DFT results

| compound | symmetry | case | theory | result | experiment |
|---|---|---|---|---|---|
| MgRh6P4 | No. 187 | +2% biaxial strain in the (0001) plane | r²SCAN | lattice parameter a 7.167 Å; cell parameter along the c axis 3.447 Å; density ρ 8.292 g/cm³; average nearest-neighbor distance 2.431 Å; shortest bond length from Mg to its first coordination sphere 2.884 Å; longest Mg–X distance (X = first-shell neighbor) 2.929 Å | unstrained MgRh6P4 (P-6m2): a = 7.029, c = 3.519 Å (X-ray diffraction) |
| AuCu5Sn6 | P-3m1 | - | r²SCAN | lattice parameter a 4.177 Å; cell parameter along the c axis 15.35 Å; density ρ 8.784 g/cm³; average nearest-neighbor distance 2.617 Å; shortest bond length from Au to its first coordination sphere 2.689 Å; longest Au–X distance (X = first-shell neighbor) 2.825 Å | - |